Calculated properties

ReMoSe4 (P-6m2, #187)
functional: DFT-LDA
density of electronic states g(E) within roughly 0.2 eV on either side of the Fermi level: 0.562 states/eV per atom

InLiBr4 (Cmmm, #65)
functional: LDA (VWN)
m_e*: 0.26 mₑ

GaSb3SeTe5, 2D slab
functional: DFT (PBE)
theoretical VBM–CBM gap: 0.21 eV

rutile SnO2 (P42/mnm, #136), +0.75% uniaxial strain along [100]
functional: DFT (PBEsol)
volume per atom: 12.1 Å³/atom
measured: unstrained SnO2 (P42/mnm): volume = 11.91 Å³/atom (diffraction)

Sr2TiRuO6 (P4/mmm), -2.25% biaxial strain in the (001) plane, other dimensions held
functional: DFT (PBEsol)
density of electronic states g(E) within roughly 0.2 eV on either side of the Fermi level: 0.314 states/eV per atom
elastic strain energy: 20.07 meV per atom
mean in-plane stress (negative in compression): -12.44 GPa

MgNaP (P63mc, #186), +0.75% biaxial strain in the (0001) plane
functional: HSE06@PBE
theoretical smallest direct gap: 1.692 eV

ZnCdSe2 (P3m1, #156), -3% uniaxial strain along [1-100], other dimensions held
functional: Stillinger-Weber (force field)
elastic strain energy: 7.997 meV per atom
axial stress under uniaxial loading (tensile positive): -3.386 GPa

BN (F-43m, #216)
functional: DFT (PBE)
static dielectric constant: 7.0
measured: static permittivity = 7.1 (300 K, infrared reflectivity)

NiAs-type TiS, +1% uniaxial strain along [0001]
functional: DFT (PBEsol)
density of electronic states g(E) within roughly 0.2 eV on either side of the Fermi level: 0.574 states/eV per atom
average Fermi velocity: 2.693 10⁵ m/s

PdLi2Br4 (P4/mmm, #123)
functional: DFT (PBEsol)
lowest optical phonon frequency at Γ (imaginary shown as negative): -110.3 1/cm

Ni4CoRu3 (P2/m, #10), +1.12% shear strain between [001] and [010]
functional: DFT (PBEsol)
net spin moment: 0.34 Bohr magnetons per atom

NiPtK4H4 (P4/mmm, #123), -3% uniaxial strain along [110], other dimensions held
functional: B3LYP
theoretical smallest direct gap: 1.478 eV

InBSb2 (P3m1, #156)
functional: DFT (PBE)
enthalpy of formation: 0.44 eV atom⁻¹

VNbO5 (Cm, #8), at 8 GPa
functional: DFT (PBE)
hole effective mass m_h* harmonically averaged over directions: 1.972 mₑ

PtHgIn (P3m1), -2.4% biaxial strain in the (0001) plane
functional: DFT (PBEsol)
theoretical VBM–CBM gap: 0.00 eV

CrFe3Si4 (R3)
functional: PET-OMat-S (machine-learned potential)
lowest optical phonon frequency at Γ (imaginary shown as negative): 182.7 1/cm